Calculated properties

Pd5Fe4 (I4/mmm); PET-OMat-S (machine-learned potential) (remark: doubtful: the cell is unstable against strain in DFT); elastic stiffness coefficient c44 72.58 GPa; polycrystalline Poisson's ratio ν (Hill average) 0.345; polycrystalline longitudinal elastic wave velocity v_l 4.723 km s⁻¹; transverse elastic wave velocity in the polycrystal 2.299 km s⁻¹; Debye temperature Θ_D from the average sound velocity 318.7 K
ScYGe2 (110) (Pmc2_1), t_film = 9.4 Å; PBEsol; γ_surf 1.42 J/m^2
GaAu5Ba2, (100) surface slab, approximately 10 Å thick, indexed in the unit cell of the ordered structure; TM; density of electronic states g(E) within roughly 0.2 eV on either side of the Fermi level 0.438 states/eV per atom
Ca2Zn3Al (P63/mmc); r2SCAN; density of electronic states g(E) within roughly 0.4 eV on either side of the Fermi level 0.352 states/eV per atom
Ga2Zr6P (P-62m); PBEsol; ΔH_f -0.76 eV atom⁻¹
A15 Mo3Pt (Pm-3n); PBEsol; density of electronic states g(E) within roughly 0.4 eV on either side of the Fermi level 0.994 states/eV per atom
PtSnZrS6 (Cm); rev-vdW-DF2; ΔH_f -0.87 eV atom⁻¹
Sn2Ni (Fm-3m); HISS (remark: doubtful); density of electronic states g(E) within roughly 0.4 eV on either side of the Fermi level 0.258 states/eV per atom
Sc3Ir2Zn (P4/mmm), neutral Ir-on-Sc antisite (14-fold site), 24-atom cell, from the pure elements; HSE06 (remark: doubtful: it includes the strain energy of another functional's geometry); formation energy E_f 1.74 eV
ordered Mg0.5Cd0.5O (Pmmn), neutral Cd_Mg center, 32 atoms/cell; HSE06; theoretical widest band gap in the vicinity of the Fermi level 1.923 eV; theoretical E_gap (HOMO-LUMO) 1.923 eV
InFe3 (10-10) (P6_3/mmc), t_film = 9.3 Å; r2SCAN (remark: doubtful: two programs disagree under PBEsol); minimum distance between any two atoms 2.377 Å
In2Sc3YN6 (C2), Si_N center (site 1 of 3), 1/18 substitution; r2SCAN; substitutional energy 5.82 eV
CaCu3S3 (R-3), Pb substituting for Ca, 1 in 4; HISS; density of electronic states g(E) within roughly 0.4 eV on either side of the Fermi level 0.413 states/eV per atom
GaMg3 (P-6m2), neutral V_Ga center, 48 atoms/cell; PBEsol; density of electronic states g(E) within roughly 0.4 eV on either side of the Fermi level 0.393 states/eV per atom
ilmenite zinc metastannate (10-11), t_film = 17.5 Å; HISS; theoretical lowest direct band-gap energy E_dir 3.953 eV [observed: bulk ZnSnO3 (R-3): band gap = 3.7 eV (powder, optical absorption)]
CuScSSe (001) (C2/m), t_film = 11.7 Å; LDA (remark: doubtful: it includes the strain energy of another functional's geometry); γ_surf 0.40 J/m^2
MnCrVSi (110) (F-43m), t_film = 4.0 Å; PBEsol (remark: doubtful); γ_surf 2.74 J/m^2
AlNiRuNb (F-43m); r2SCAN; V/N 14.0 Å³/atom
Y2Sc4InN7 (C2/m), neutral Sc vacancy (site 1 of 2), 42-atom cell, from the pure elements; r2SCAN; formation energy E_f 10.06 eV
Au3Sc4Ge (R-3m); PET-MAD-S 1.6 (machine-learned potential); ΔH_f -0.83 eV atom⁻¹
α-tungsten trioxide (P4/nmm); r2SCAN; cell length a 5.301 Å; c 3.969 Å [observed: a = 5.25, c = 3.915 Å (α (tetragonal), phase stable 720 to 900 C)]
orthorhombic barium titanate, Cd_Ti center, doped with 12.5% cadmium; PBEsol (remark: doubtful: the moment doesn't fit the electron count, so bands are partly filled on this k-mesh); M_tot per cell 0.513 μ_B; highest spin magnetic moment among all atomic sites 0.036 μ_B
AuAsTe (C2/m), (100) surface, 22.9 Å film; PBEsol; γ_surf 0.51 J/m^2
Zr4ScN (P-1), neutral H_i center, 36-atom supercell, referenced to the pure elements; PBEsol; formation energy E_f -1.03 eV